BEEF-vdW gives ordered W0.5Mo0.5PtAl2 (space group Pmmm) a mean atomic volume of 15.3 Å³/atom. DFT (PBEsol) predicts that fcc iridium (space group Fm-3m) (uniaxial [111] strain of -0.75%) has a mean atomic volume of 14.0 Å³/atom. Measurements on unstrained Ir (Fm-3m) find a volume of 14.15 Å³/atom (diffraction). DFT (r2SCAN) predicts that ordered SrPb2Te2.5S0.5 (space group C2/m) has a mean atomic volume of 34.4 Å³/atom. DFT (LDA) gives zinc-blende gallium antimonide (space group F-43m) a mean atomic volume of 27.8 Å³/atom. HSE12s predicts that Ti2Ag (space group I4/mmm) (uniaxial [001] strain of -1.5%) has a mean atomic volume of 17.1 Å³/atom. hybrid DFT (HSE06) predicts that BAl4N2As3 (space group I-4m2) has a mean atomic volume of 15.2 Å³/atom. SOGGA gives SnAgGe (space group F-43m) a mean atomic volume of 22.0 Å³/atom. DFT (LDA) gives Cu2CdGeS2Se2 (space group Fmm2) a mean atomic volume of 20.5 Å³/atom.